Computed values

compound	symmetry	system	theory	remark	result	experiment
CdMn2P2O10	#70	-	DFT-r2SCAN	-	largest single-site spin moment (m_max) 3.220 μ_B	-
MnZnSe2	#156	-0.8% biaxial strain in the (11-20) plane	BLYP	-	largest single-site spin moment (m_max) 4.294 μ_B; total energy per atom referenced to zero strain 0.921 meV atom⁻¹; average in-plane normal stress (+ tensile, − compressive) -0.632 GPa	-
LaMnSn2	Cmcm	-	DFT-PBE	-	largest single-site spin moment (m_max) 3.150 μ_B	-
copper chromite	#227	-	DFT-r2SCAN	-	largest single-site spin moment (m_max) 2.786 μ_B	CuCr2O4 (Fddd): ordered moment = 2.61 μB (for Cr, 2 K, neutron powder diffraction)
Sr2NbRuO6	#87	-	DFT-PBEsol	-	largest single-site spin moment (m_max) 0.744 μ_B	-
iron phosphorus trisulfide	#12	-1.2% biaxial strain in the (001) plane	DFT-HSE06	not the ground state	largest single-site spin moment (m_max) 3.498 μ_B	unstrained FePS3 (monoclinic layered, C2/m): ordered moment = 4.52 μB (single crystal, for Fe, 2 K, single-crystal neutron diffraction)
Ti6Fe16Sn7	#225	-	DFT-PBE	-	largest single-site spin moment (m_max) 2.210 μ_B	-
Eu3Ir3Sb4	#220	-	PBE+U	-	largest single-site spin moment (m_max) 6.700 μ_B	-
Y3Mn2Tl4Ga5	#71	-	DFT-PBE	-	largest single-site spin moment (m_max) 3.350 μ_B	-
Lu2NiAlO6	P4/mmm	at 4.5 GPa	DFT-PBE	doubtful	largest single-site spin moment (m_max) 0.322 μ_B	-
Ca3CrN3	#176	at 5 GPa	DFT-r2SCAN	-	largest single-site spin moment (m_max) 0.518 μ_B	-
potassium chromite	#12	+2% biaxial strain in the (100) plane	DFT-PBE	-	largest single-site spin moment (m_max) 2.969 μ_B	-